Task: estimate the DFT-HSE06 result for Cd8SeS3Te4 (space group Pm).
Answer: unit-cell edge length a 7.658 Å, lattice parameter b 4.421 Å, unit cell dimension c 14.70 Å, mass density 5.368 g/cm³, mean nearest-neighbour (NN) spacing 2.659 Å and conventional-cell β 100.0 deg

Task: estimate the r²SCAN+D3(BJ) result for C7H8O2Te (space group P-1).
Answer: unit-cell edge length a 7.758 Å, lattice parameter b 7.978 Å, unit cell dimension c 8.010 Å, mass density 2.194 g/cm³, mean nearest-neighbour (NN) spacing 1.202 Å and d_min(O–first shell) 1.238 Å

Q: What does DFT-PBEsol give for Ir2Co7Ni (space group P3m1, #156) (at 20 GPa)?
A: The unit-cell edge length a is 2.511 Å, the unit cell dimension c is 19.48 Å, the mass density is 13.35 g/cm³ and the mean nearest-neighbour (NN) spacing is 2.389 Å.

Task: estimate the DFT-PBEsol result for EuAgTeF (space group P4/nmm, #129).
Answer: unit-cell edge length a 4.216 Å, unit cell dimension c 9.463 Å, mass density 8.024 g/cm³, mean nearest-neighbour (NN) spacing 2.683 Å, d_min(Te–first shell) 2.859 Å and distance from Te to its farthest first-shell neighbor 2.859 Å

Q: What does DFT-r2SCAN give for TiVO4 (space group Pmc21, #26)?
A: The unit-cell edge length a is 2.947 Å, the lattice parameter b is 4.835 Å, the unit cell dimension c is 9.239 Å, the mass density is 4.107 g/cm³ and the mean nearest-neighbour (NN) spacing is 1.843 Å.

Task: estimate the DFT-HSE06 result for LuZrNO2 (space group I212121, #24) (at 8 GPa).
Answer: unit-cell edge length a 5.532 Å, lattice parameter b 5.682 Å, unit cell dimension c 7.985 Å, mass density 8.262 g/cm³, mean nearest-neighbour (NN) spacing 2.110 Å and average nearest-neighbor distance at the 5-coordinate Lu site 2.258 Å

Q: What does r²SCAN+D3(BJ) give for C10H10AuN2S8 (space group P-1, #2)?
A: The unit-cell edge length a is 7.527 Å, the lattice parameter b is 7.891 Å, the unit cell dimension c is 15.07 Å, the mass density is 2.490 g/cm³ and the mean nearest-neighbour (NN) spacing is 1.358 Å.
Experiment gives it a = 7.506, b = 7.918, c = 15.184 Å (single crystal, 150 K, single-crystal X-ray diffraction, on the paper's own axes).

Q: What does r²SCAN+D3(BJ) give for Hf4TiS5Se5 (space group P3m1, #156) (-1% biaxial strain in the (0001) plane)?
A: The unit-cell edge length a is 3.617 Å, the unit cell dimension c is 30.18 Å, the mass density is 6.396 g/cm³, the mean nearest-neighbour (NN) spacing is 2.560 Å, the d_min(Se–first shell) is 2.592 Å and the distance from Se to its farthest first-shell neighbor is 2.652 Å.

Task: estimate the HSE06+D3 result for IBr3 (space group P-1, #2) (at 2 GPa).
Answer: unit-cell edge length a 5.501 Å, lattice parameter b 5.909 Å, unit cell dimension c 8.488 Å, mass density 4.808 g/cm³, mean nearest-neighbour (NN) spacing 2.593 Å and d_min(I–first shell) 2.503 Å

Q: What does DFT-r2SCAN give for lacunar spinel Nb4GaS8 (at 8 GPa)?
A: The unit-cell edge length a is 9.774 Å, the mass density is 4.964 g/cm³, the mean nearest-neighbour (NN) spacing is 2.334 Å, the d_min(Ga–first shell) is 2.240 Å, the distance from Ga to its farthest first-shell neighbor is 2.240 Å and the relative change in volume ΔV/V0 is -7.342 %.
Experiment gives Nb4GaS8 (F-43m) at ambient pressure a = 10.02 Å (X-ray diffraction).

Q: What does DFT-PBEsol give for Ir3Co4 (space group Immm, #71)?
A: The unit-cell edge length a is 2.606 Å, the lattice parameter b is 3.544 Å, the unit cell dimension c is 18.02 Å, the mass density is 16.20 g/cm³, the mean nearest-neighbour (NN) spacing is 2.529 Å and the d_min(Co–first shell) is 2.511 Å.

Q: What does DFT-r2SCAN give for CdCrF6 (space group R-3, #148) (remark: doubtful)?
A: The unit-cell edge length a is 5.119 Å.
Experiment gives it a = 5.14, c = 14.075 Å (diffraction).

Q: What does r²SCAN+D3(BJ) give for N (space group P42/mnm)?
A: The unit-cell edge length a is 3.904 Å and the mass density is 1.220 g/cm³.
As measured, N2 (solid, Pa-3) has a density of 1.026 g/cm³ (solid at low temperature).

Task: estimate the r²SCAN+D3(BJ) result for Pt2S3Te (space group Pm, #6).
Answer: unit-cell edge length a 5.191 Å, lattice parameter b 3.663 Å, unit cell dimension c 6.354 Å, mass density 8.439 g/cm³ and mean nearest-neighbour (NN) spacing 2.432 Å

Q: What does r²SCAN+D3(BJ) give for HfSnSe2Te2 (space group Pm, #6)?
A: The unit-cell edge length a is 6.990 Å, the lattice parameter b is 3.828 Å, the unit cell dimension c is 13.21 Å, the mass density is 6.677 g/cm³, the mean nearest-neighbour (NN) spacing is 2.754 Å and the conventional-cell β is 90.36 deg.

Task: estimate the DFT-r2SCAN result for TiMoTaC3 (space group C2).
Answer: unit-cell edge length a 5.369 Å, lattice parameter b 9.314 Å, unit cell dimension c 3.101 Å, mass density 9.463 g/cm³ and mean nearest-neighbour (NN) spacing 2.179 Å

Task: estimate the HSE06+D3 result for perfluoropentacene (C22F14) (space group P21/c, #14).
Answer: unit-cell edge length a 15.45 Å, lattice parameter b 4.528 Å, unit cell dimension c 11.57 Å, mass density 2.177 g/cm³, mean nearest-neighbour (NN) spacing 1.345 Å and conventional-cell β 91.33 deg
Measurements on it find a = 15.51, b = 4.49, c = 11.449 Å (single crystal, single-crystal diffraction, on the paper's own axes).

Q: What does DFT-r2SCAN give for Ge5STe4 (space group Imm2, #44)?
A: The unit-cell edge length a is 4.078 Å, the lattice parameter b is 29.39 Å, the unit cell dimension c is 4.422 Å, the mass density is 5.675 g/cm³ and the mean nearest-neighbour (NN) spacing is 2.726 Å.

Task: estimate the DFT-r2SCAN result for PbSi5Ge6 (space group P3m1, #156) (at 1 GPa).
Answer: unit-cell edge length a 3.958 Å, unit cell dimension c 19.89 Å, mass density 4.822 g/cm³, mean nearest-neighbour (NN) spacing 2.419 Å, d_min(Ge–first shell) 2.381 Å and distance from Ge to its farthest first-shell neighbor 2.610 Å

Task: estimate the DFT-r2SCAN result for Nb2AlC MAX phase (space group P63/mmc) (+3.6% uniaxial strain along [11-20]).
Answer: unit-cell edge length a 3.111 Å, unit cell dimension c 13.79 Å, mass density 6.324 g/cm³, mean nearest-neighbour (NN) spacing 2.343 Å, d_min(C–first shell) 2.170 Å and distance from C to its farthest first-shell neighbor 2.208 Å
Experimentally, unstrained Nb2AlC (P63/mmc) has a = 3.107, c = 13.888 Å (polycrystal, aluminium-poor samples) and a density of 6.34 g/cm³ (polycrystal).

Task: estimate the DFT-r2SCAN result for hcp magnesium (space group P63/mmc, #194) (+1% biaxial strain in the (0001) plane).
Answer: unit-cell edge length a 3.203 Å and distance from Mg to its farthest first-shell neighbor 3.203 Å
In the lab, unstrained Mg (hexagonal, P63/mmc) shows a = 3.202 Å.

Q: What does HSE06+D3 give for AlSCl (space group R3m, #160) (+0.8% uniaxial strain along [11-20])?
A: The unit-cell edge length a is 3.626 Å, the unit cell dimension c is 18.83 Å, the mass density is 2.184 g/cm³, the mean nearest-neighbour (NN) spacing is 2.150 Å, the d_min(Al–first shell) is 2.076 Å and the distance from Al to its farthest first-shell neighbor is 2.305 Å.
When unstrained AlSCl (orthorhombic) is measured, the density is 1.87 g/cm³.

Q: What does r²SCAN+rVV10 give for TiMn2Se6 (space group P-3m1, #164) (at 2 GPa)?
A: The unit-cell edge length a is 3.534 Å, the unit cell dimension c is 16.92 Å, the mass density is 5.729 g/cm³, the mean nearest-neighbour (NN) spacing is 2.494 Å, the d_min(Ti–first shell) is 2.543 Å and the distance from Ti to its farthest first-shell neighbor is 2.543 Å.

Q: What does DFT-r2SCAN give for high-temperature tetragonal La2NiO4 (remark: not the ground state)?
A: The unit-cell edge length a is 3.885 Å, the unit cell dimension c is 12.48 Å, the mass density is 7.059 g/cm³, the mean nearest-neighbour (NN) spacing is 2.130 Å, the d_min(Ni–first shell) is 1.942 Å and the distance from Ni to its farthest first-shell neighbor is 1.942 Å.
Experiment gives it a = 3.855, c = 12.652 Å (K2MgF4 type). Experiment gives La2NiO4 (Fmmm) a density of 7.02 g/cm³ (powder, 298 K, from literature cell parameters, X-ray density).